| compound | symmetry | case | functional | result | lab value |
|---|---|---|---|---|---|
| nickel diselenide (NiSe2) | R-3m | - | r²SCAN+rVV10 | volume 20 Å³/atom | NiSe2 (Pa-3): volume = 17.67 Å³/atom (diffraction) |
| Ge4TeSe3 | R3m | - | G₀W₀@r²SCAN (with r²SCAN's spin-orbit coupling added) | calculated least direct gap by G0W0 with spin-orbit coupling 0.36 eV; calculated excess of the least direct gap over the band gap by G0W0 with spin-orbit coupling 0.06 eV | - |
| MgV2O3 | C2/m | - | HSE06 | calculated band gap 2.9 eV | - |
| BiNi2TiO6 | R3 | - | r²SCAN+U+rVV10 | density 7.05 g/cm³; energy above competing phases 90 meV/atom | - |
| Mn3GeC | Cmcm | - | r2SCAN | net moment 0.0 μB/atom | - |
| Ca2FeNbO6 | P1 | - | r2SCAN | density 4.61 g/cm³; energy above competing phases 15 meV/atom; cohesive energy 6.08 eV/atom | - |
| CaAg2VO4 | P4_2/mcm | - | r²SCAN+U | energy of formation -1.7 eV/atom | - |
| TiTa3WB5O20 | I4_1md | - | HSE06 | density 7.37 g/cm³; energy above competing phases 37 meV/atom | - |
| HB3O5 | P21 | (101) surface | r2SCAN | surface energy 0.5 J/m2 | - |
| LiCoRuO4 | Imma | - | r2SCAN | volume 10 Å³/atom | - |
| CrGa4Ge | I4/mcm | - | r2SCAN | net moment 0.0 μB/atom | - |
| Th3BiSb3 | R3c | - | HSE06 | calculated least direct gap 0.44 eV; calculated band gap with spin-orbit coupling 0.00 eV | - |
| MgNb2O4 | Pbcm | - | r2SCAN | density 5.83 g/cm³; cohesive energy 6.46 eV/atom | - |
| Li6Cd2O2(O2)3 | R3m | (01-15)-oriented surface | r²SCAN+rVV10 | surface energy 0.8 J/m2 | - |
| YRuVO6 | Pc | - | r2SCAN | volume 12 Å³/atom | - |
| Cr4Sb2P3 | Pmn21 | - | r²SCAN+rVV10 | energy above competing phases 78 meV/atom; cohesive energy 3.81 eV/atom; states at Fermi level 0.24 per eV per atom | - |